formula	space group	system	method	volume per atom [Å3/atom]	experiment
Na2TiSe2S	Pmmn	-	r2SCAN+rVV10	22.3	-
WO2	Pbcn	-	r²SCAN	10.9	WO2 (P21/c): volume 11.09 Å³/atom (diffraction)
Hg2Ta2SeS3	Pc	-	r2SCAN+rVV10	22.1	-
Er2PdGe6	Amm2	-	r²SCAN	19.5	-
Ba3TaCuAs4	Pnma	-	HSE	31.2	-
YAgMgCl6	P312	-	r2SCAN+rVV10	24.9	-
Cs4Na3Ac7O14	P3m1	-	r²SCAN	21.4	-
NaAlSi2S6	P3_2	-	r²SCAN	23.0	-
KAsF6	R-3	-	r2SCAN+rVV10	13.2	volume 14.17 Å³/atom (291 K, diffraction)
RbICl2	R-3m	-	r2SCAN+rVV10	32.1	-
HgAsS3	P-1	-	r2SCAN+rVV10	23.5	-
Ca2CuO3	Immm	-	rev-vdW-DF2	12.4	volume 12.56 Å³/atom (diffraction)
AlTiO3I	R-3	-	r²SCAN	21.1	-
CrSCl	F-43m	-	r2SCAN+rVV10	20.0	-
ScNbSn	P63/mmc	-	r²SCAN	20.1	-
RbMoO2N	Cm	-	r²SCAN	16.3	-
RbNaP2O6	P1	-	r2SCAN+rVV10	14.6	-
Zn2P2Se6	R-3	-	HSE06+D3	21.6	-
Li3(OH)2I	Pmmn	-	r2SCAN+rVV10	14.3	-
Nb4Pd	Fmmm	-	r2SCAN+rVV10	17.1	-
cation-ordered rocksalt Li3NbO4	-	-	HSE	9.2	volume 9.30 Å³/atom (295 K, diffraction)
Cs2O2	Cmce	-	r²SCAN	26.2	Cs2O2 (Immm): volume 26.11 Å³/atom (diffraction)
Ta2TcSbS6	C2/m	no spin	optB86b-vdW	20.1	-
YRu2	Fd-3m	-	r²SCAN	17.7	-
Li2CuAlSi2	P-4m2	-	r²SCAN	16.0	-
KHBr2	I4/mcm	-	r2SCAN+rVV10	26.5	-
OsPdAs4	Fdd2	-	r2SCAN+rVV10	17.9	-
Ca2NiRhH6	Fm-3m	-	GGA-PBEsol	8.9	-
Sc6Ru7Al16	Fm-3m	-	r²SCAN	16.1	-
Pa3HfCo4Sn4	P-43m	-	r²SCAN	20.6	-
MgBe2Br6	Pmm2	-	rev-vdW-DF2	26.3	-
BaCuF	R-3m	-	r²SCAN	22.5	-